Calculated properties

QSGW with the vertex gives Ca4Ga4Al2O12(O2) (Cm) an Eg (QSGW with vertex corrections) of 7.37 eV and an Eg^dir (QSGW + vertex) of 7.45 eV.

QSGW with the vertex gives GaAsO4 (gallium(III) arsenate) (Cmcm) an Eg (QSGW with vertex corrections) of 5.79 eV and an Eg^dir (QSGW + vertex) of 5.91 eV.

QSGW with the vertex gives spinel cadmium indium selenide (Fd-3m) an Eg (QSGW with vertex corrections) of 1.31 eV and an Eg^dir (QSGW + vertex) of 1.45 eV. In experiments on CdIn2Se4 (phase not stated), the band gap is 1.55 eV (298 K). In experiments on CdIn2Se4 (β), the smallest direct gap is 1.49 eV (300 K, absorption).

QSGW with the vertex gives Sr3P2H4 (C2/m) an Eg (QSGW with vertex corrections) of 2.44 eV and an Eg^dir (QSGW + vertex) of 3.31 eV.

QSGW with the vertex gives Ru4PoTe7 (R3) an Eg (QSGW with vertex corrections) of 0.70 eV and an Eg^dir (QSGW + vertex) of 0.84 eV.

QSGW with the vertex gives Rb4InHf2ZrSbO12 (P3m1) an Eg (QSGW with vertex corrections) of 6.47 eV and an Eg^dir (QSGW + vertex) of 6.47 eV.

QSGW with the vertex predicts that γ-indium(II) selenide has an Eg (QSGW with vertex corrections) of 1.48 eV and an Eg^dir (QSGW + vertex) of 1.48 eV. In the lab, it shows a band gap of 1.35 eV (at an unstated temperature, from exciton peaks in transmission) and a smallest direct gap of 1.35 eV (rhombohedral).

QSGW with the vertex gives Zn2SnSiAs4 (I-4) an Eg (QSGW with vertex corrections) of 1.52 eV and an Eg^dir (QSGW + vertex) of 1.52 eV.